HSE predicts that AgMg2GaO4 (I-42m) (remark: without LO-TO splitting) has a top zone-centre optical mode of 657 1/cm. HSE06+D3(BJ) predicts that dehydroxylated pyrophyllite (Al2Si4O11) (P-1) (+1.5% uniaxial strain along [010], other dimensions held) (remark: without LO-TO splitting) has a top zone-centre optical mode of 1141 1/cm. PET-MAD-S 1.6 (machine-learned potential) predicts that NiAs-type CuSn (ε_biax = +1% in the (0001) plane) (remark: without LO-TO splitting) has a top zone-centre optical mode of 230 1/cm. PET-OMat-S (machine-learned potential) gives Mn3S2Te2Zn (R3m) (remark: not the ground state; without LO-TO splitting) a top zone-centre optical mode of 292 1/cm. HSE gives CaPdRhGe2 (I-4m2) (remark: without LO-TO splitting) a top zone-centre optical mode of 242 1/cm. GGA-PBEsol gives CdCuLa2 (P4/mmm) (same cell size and shape as La2AgCu) (remark: without LO-TO splitting) a top zone-centre optical mode of 123 1/cm. GGA-PBEsol predicts that AsCoTe (Pmn21) (remark: without LO-TO splitting) has a top zone-centre optical mode of 284 1/cm. PET-OMAD-S (machine-learned potential) gives CsCl-type cesium bromide (remark: without LO-TO splitting) a top zone-centre optical mode of 67 1/cm. As measured, it has a highest zone-centre phonon of 76.39 cm⁻¹ (measured phonon dispersion). DFT-LDA predicts that P2Te5 (C2/m) (same cell size and shape as As2Te5) (remark: without LO-TO splitting) has a top zone-centre optical mode of 258 1/cm. r²SCAN predicts that CoInTi2 (F-43m) (remark: doubtful; without LO-TO splitting) has a top zone-centre optical mode of 263 1/cm. PET-OMat-S (machine-learned potential) gives WC-type zirconium monotelluride (ε_biax = +0.8% in the (10-10) plane) (remark: without LO-TO splitting) a top zone-centre optical mode of 202 1/cm. r2SCAN+D3(BJ) gives SiP (silicon phosphide) (P-3m1) (ε_biax = +1% in the (0001) plane) (remark: without LO-TO splitting) a top zone-centre optical mode of 556 1/cm. In experiments on unstrained SiP (Cmc21), the highest zone-centre phonon is 554 cm⁻¹ (polarised Raman). r²SCAN gives BrCd3I2P (Pm) (uniaxial strain ∥ [010]: +0.75%) (remark: without LO-TO splitting) a top zone-centre optical mode of 342 1/cm. rVV10 gives CdI6Pb2 (P-31m) (P = 6 GPa) (remark: without LO-TO splitting) a top zone-centre optical mode of 138 1/cm. SOGGA11 predicts that Cu2P2Zr (P-3m1) (remark: without LO-TO splitting) has a top zone-centre optical mode of 328 1/cm. HSE gives CoScZn (Imma) (remark: without LO-TO splitting) a top zone-centre optical mode of 316 1/cm. GGA-PBEsol predicts that ZrTiZn (I4mm) (on the lattice of ZrTiAg) (remark: without LO-TO splitting) has a top zone-centre optical mode of 217 1/cm. PET-MAD-S 1.6 (machine-learned potential) predicts that Rh7Ti (Fm-3m) (ε_biax = +3% in the (001) plane) (remark: without LO-TO splitting) has a top zone-centre optical mode of 234 1/cm. PET-OMat-S (machine-learned potential) gives AsHfP (P4/nmm) (remark: without LO-TO splitting) a top zone-centre optical mode of 311 1/cm. r²SCAN gives Al2CdSeTe3 (P1) (remark: without LO-TO splitting) a top zone-centre optical mode of 347 1/cm. GGA-PBEsol gives gamma-NOTa (ε_biax = +1.2% in the (100) plane) (remark: without LO-TO splitting) a top zone-centre optical mode of 944 1/cm. Experimentally, unstrained NOTa (P21/c) has a highest zone-centre phonon of 835 cm⁻¹ (powder, Raman at ambient conditions). HSE predicts that Pd2Ta5 (I4/mmm) (remark: without LO-TO splitting) has a top zone-centre optical mode of 194 1/cm. PET-MAD-S 1.6 (machine-learned potential) gives F4GeMg (Amm2) (remark: without LO-TO splitting) a top zone-centre optical mode of 431 1/cm. GGA-PBEsol gives Cd2CuGaSe4 (I-4) (remark: without LO-TO splitting) a top zone-centre optical mode of 241 1/cm. GGA-PBEsol gives GeHf2N (P63/mmc) ((0001) biaxial strain, ε∥ = +2.4%, ε⊥ = 0) (remark: without LO-TO splitting) a top zone-centre optical mode of 506 1/cm. r2SCAN+D3(BJ) predicts that HS2Sb (C2/m) ((010) biaxial strain, ε∥ = +2.4%, ε⊥ = 0) (remark: without LO-TO splitting) has a top zone-centre optical mode of 2610 1/cm. HSE12s gives CuCd2GaS4 (I-4) (remark: without LO-TO splitting) a top zone-centre optical mode of 351 1/cm. GGA-PBEsol gives MgNiO2 (I41/amd) (ε_biax = +2% in the (001) plane) (remark: not the ground state; without LO-TO splitting) a top zone-centre optical mode of 498 1/cm. PET-MAD-S 1.6 (machine-learned potential) gives WMo8 (I4/mmm) (+1.2% biaxial strain in the (100) plane) (remark: without LO-TO splitting) a top zone-centre optical mode of 233 1/cm. PET-MAD-S 1.6 (machine-learned potential) gives RaCu2Cl6 (Immm) (on the lattice of RaAg2Cl6) (remark: without LO-TO splitting) a top zone-centre optical mode of 312 1/cm. DFT-LDA predicts that BaCdPt4 (F-43m) (ε_biax = +2% in the (001) plane) (remark: without LO-TO splitting) has a top zone-centre optical mode of 210 1/cm. PET-OMAD-S (machine-learned potential) gives CuW3 (Pm-3n) (remark: without LO-TO splitting) a top zone-centre optical mode of 242 1/cm.